Calculated properties

We ran HSE06+D3(BJ) on ZrVBr6 [P-31m] and found that its average volume per atom is 28.8 Å³/atom.
When tetragonal AgAl6IrNi2Pt2 [I4mm] is calculated with HSE06, the average volume per atom is 13.6 Å³/atom.
When orthorhombic ordered Mg0.5Zn0.5S [Pna21] ((001) biaxial strain, ε = +0.5%) is calculated with PBEsol, the average volume per atom is 21.0 Å³/atom.
When hexagonal InTe (indium(II) telluride) [P-6m2] is calculated with rVV10, the average volume per atom is 37.1 Å³/atom. Experimentally, InTe (Fm-3m) has a volume of 29.22 Å³/atom (diffraction).